Compound; Symmetry; Case; Theory; Calculated Eg [eV]; measured
Mo₂ReS₆; #8; -; PBE+D3(BJ); 0.00; -
C11b CuHf₂(001); -; d_slab = 16.8 Å; WC; 0.00; -
hexagonal Y2O2S; P-3m1; (11-20) surface, 5.6 Å film; vdW-DF-cx; 2.07; bulk Y2O2S (P-3m1): band gap 4.8 eV
ordered PbSe₀.₅Te₀.₅(11-20); #166; d_slab = 9.0 Å; HSE06@PBE; 1.50; bulk PbSe0.5Te0.5 (alloy, Fm-3m): band gap 0.3 eV (300 K, optical gap)
NaO₄Re; #88; -; optB88-vdW; 3.57; -
M'-O₄TaY(010); -; d_slab = 10.8 Å; PBEsol; 4.13; O4TaY (P2/c): optical gap 5.1 eV (at an unstated temperature, from absorption and luminescence, on a powder)
La5YTa2O14; C2/m; -; r²SCAN; 3.82; -
MgNb₂O₉Pb₃; #164; -; r2SCAN+rVV10; 3.08; MgNb2O9Pb3 (alloy, Pm-3m): band gap 3.41 eV (spectroscopic ellipsometry)
Bi3SbSe3Te3; Pm; sheet, 1 layer; PBE+D3(BJ); 0.52; -
FeSi; #194; -; PBEsol; 0.00; "FeSi (cubic): band gap 0.06 eV (approximate, at or below 100 K; gap disappears on warming)"
ordered Sn₀.₅Si₀.₅O₂(100); #113; d_slab = 6.7 Å; PBEsol; 1.92; -
orthorhombic perovskite AlO₃Sc(001); -; d_slab = 9.9 Å; MS2; 3.83; -